Computed values

Formula  Space group  Case  Theory  Remark  Highest phonon wavenumber at q = 0 (without LO–TO splitting) [cm-1]  lab value
Hg3SSe2  I-4m2, No. 119  lattice parameters set to Cd3SSe2 values  DFT (r2SCAN)  without LO-TO splitting  236  -
CdZn3Se2Te2  Cm, No. 8  (001) plane strained biaxially by +1.2%  hybrid DFT (HSE06)  without LO-TO splitting  199  -
SiO2  P6322, No. 182  uniaxial [0001] strain of +2.4%  non-SCC DFTB (tight binding)  without LO-TO splitting  1195  unstrained SiO2 (P42/mnm): highest zone-centre phonon = 966.2 cm⁻¹ (Raman)
VNi5  C2/m, No. 12  uniaxial [001] strain of +1.5%  DFT-PBEsol  without LO-TO splitting  283  -
K2HOCl  P21/m, No. 11  uniaxial [001] strain of +2%  DFT (r2SCAN)  without LO-TO splitting  3774  -
CsPbInCl6  P312, No. 149  -  AM05  without LO-TO splitting  251  -
Si4GeSn3  Cm, No. 8  uniaxial [100] strain of -2%  DFT-PBEsol  without LO-TO splitting  421  -
Ta2Ti2VN5  P-6m2, No. 187  -  PET-OMat-S (machine-learned potential)  without LO-TO splitting  634  -